Computed values

Ir3CuAl4 [Pmmm] by DFT-r2SCAN => electronic DOS in a window of about ±0.2 eV centered on the Fermi energy 0.362 states/eV per atom
CdGa4As4Se [R3m], +1% uniaxial strain along [11-20] by DFT-HSE06 => unit cell dimension c 50.37 Å, crystal density 5.327 g/cm³, average nearest-neighbor distance 2.472 Å, minimum first-shell coordination distance d_min of Ga 2.430 Å, distance from gallium to the furthest atom in its first coordination sphere 2.478 Å, average Poisson strain -0.284 %
C9H9ClO3 [P21], at 1.5 GPa by MS0 (remark: doubtful: the k-points may have missed a band edge, or a crossing of bands) => effective mass of electrons 6.36 m_0
rock-salt TaC, +0.8% biaxial strain in the (001) plane by DFT-PBEsol => average volume per atom 11.1 Å^3/atom; vs measured: unstrained TaC (Fm-3m): volume 11.04 Å³/atom (diffraction)
U2NiZnSn2 [P-6m2], +2% biaxial strain in the (0001) plane by WC => electronic DOS in a window of about ±0.2 eV centered on the Fermi energy 1.293 states/eV per atom, near-E_F spin polarization 27.33 %, maximum spin magnetic moment on a single atom 2.055 Bohr magnetons
CoAl5 [P-3m1], on the lattice of PtAl5 by WC => magnetic moment per atom 0.08 μB/atom
C8H20AsLiO4 [C2/c], at 12 GPa by GW (G₀W₀@r2SCAN) => theoretical electronic band gap 1.54 eV
MnFe2Pt [I-4m2], on the lattice of MoFe2Pt by DFT-PBEsol (remark: doubtful) => magnetocrystalline anisotropy energy (positive for an easy axis) -0.577 meV atom⁻¹, E_MCA/V (easy axis positive) -7.182 MJ/m³